Computed values

Formula & Symmetry & System & Method & Remark & Result & measured \\
\hline
MoRhCu2 & P4/mmm & on the lattice of TiRhCu2 & r²SCAN & - & density of states within about 0.2 eV of the Fermi energy 1.125 states/eV per atom; ⟨vF⟩ 3.057 10⁵ m/s; intraband plasma frequency ωp (isotropic average) 5.588 eV; ħω_p,ab 6.135 eV; unscreened plasma frequency along c 4.291 eV; product of resistivity and electron mean free path, averaged over directions 6.413 10⁻¹⁶ Ω m² & - \\
Ba₃Sr & #123 & - & r²SCAN-L & doubtful: the average over energy may be far from the value at the Fermi level itself, and can even change the other way & density of states within about 0.2 eV of the Fermi energy 1.435 states/eV per atom & - \\
MgRu₄Zr & #216 & - & HSE & - & density of states within about 0.2 eV of the Fermi energy 0.625 states/eV per atom & - \\
C₂GePb₃ & #44 & - & HSEsol+SOC & - & density of states within about 0.2 eV of the Fermi energy 0.089 states/eV per atom & - \\
NaCl-type indium phosphide & - & (110) in-plane biaxial strain of -0.5% & SCAN & - & density of states within about 0.2 eV of the Fermi energy 0.503 states/eV per atom; ⟨vF⟩ 7.260 10⁵ m/s & - \\
MAX-phase CGaMn₂ & - & - & MS1 & - & density of states within about 0.2 eV of the Fermi energy 0.385 states/eV per atom; spin polarization around the Fermi energy -44.34 %; largest single-site spin moment (m_max) 2.563 μ_B & CGaMn2 (P63/mmc): ordered moment 1.51 μB (film, 150 nm, for Mn, 300 K, neutron diffraction) \\
AgAl₂CoLa & #123 & - & PBEsol+SOC & - & density of states within about 0.2 eV of the Fermi energy 0.603 states/eV per atom & - \\
rutile niobium dioxide & #136 & - & r²SCAN & - & density of states within about 0.2 eV of the Fermi energy 0.455 states/eV per atom & - \\
CdCu₂S₂SnTe₂ & #42 & - & DFT-LDA & - & density of states within about 0.2 eV of the Fermi energy 0.095 states/eV per atom & - \\
SrCa2Tl2As4 & C2/m & - & GGA-PBEsol & - & density of states within about 0.2 eV of the Fermi energy 0.080 states/eV per atom & - \\
IrRh₃ & #221 & - & TPSS & - & density of states within about 0.2 eV of the Fermi energy 1.272 states/eV per atom; ⟨vF⟩ 5.069 10⁵ m/s & - \\
InNZr₂ & #194 & - & GGA-PBEsol & - & density of states within about 0.2 eV of the Fermi energy 0.407 states/eV per atom & - \\
LaYPd2Ga2 & P-3m1 & - & DFT-LDA & - & density of states within about 0.2 eV of the Fermi energy 0.810 states/eV per atom & - \\
AgAl3 & C2/c & - & r²SCAN+SOC & - & density of states within about 0.2 eV of the Fermi energy 0.336 states/eV per atom & - \\
MoPdTa₂ & #123 & - & PBEsol+SOC & - & density of states within about 0.2 eV of the Fermi energy 0.824 states/eV per atom; ⟨vF⟩ 3.927 10⁵ m/s & - \\
Ge₅Sn & #119 & - & GGA-PBEsol & - & density of states within about 0.2 eV of the Fermi energy 0.048 states/eV per atom & - \\
hcp cadmium & - & under 3 GPa pressure & r²SCAN & - & density of states within about 0.2 eV of the Fermi energy 0.198 states/eV per atom; ⟨vF⟩ 15.16 10⁵ m/s; intraband plasma frequency ωp (isotropic average) 8.138 eV; ħω_p,ab 7.897 eV; unscreened plasma frequency along c 8.599 eV; product of resistivity and electron mean free path, averaged over directions 12.12 10⁻¹⁶ Ω m² & - \\
IrRu₅W₂ & #38 & - & SOGGA & - & density of states within about 0.2 eV of the Fermi energy 0.860 states/eV per atom & - \\
HgP2 & P63/mmc & at 4 GPa & TASK & - & density of states within about 0.2 eV of the Fermi energy 0.053 states/eV per atom & - \\
Al₄Ba₂Si₃Sn & #115 & - & AM05 & - & density of states within about 0.2 eV of the Fermi energy 0.370 states/eV per atom & - \\
SbSc₂Se & #187 & - & DFT-LDA & - & density of states within about 0.2 eV of the Fermi energy 0.482 states/eV per atom; ⟨vF⟩ 4.152 10⁵ m/s; GH 49.83 GPa; Young's modulus (Voigt–Reuss–Hill average) 124.6 GPa; elastic stiffness c11 123.5 GPa; elastic stiffness c12 46.23 GPa & - \\
Cu₂P₂Y & #164 & - & HSE & - & density of states within about 0.2 eV of the Fermi energy 0.394 states/eV per atom & - \\
HfSnSe2Te2 & P-3m1 & -3.6% uniaxial strain along [0001], other dimensions held & DFT-LDA & - & density of states within about 0.2 eV of the Fermi energy 0.192 states/eV per atom & - \\
WGeSi & Cmmm & - & HISS+SOC & - & density of states within about 0.2 eV of the Fermi energy 0.059 states/eV per atom & - \\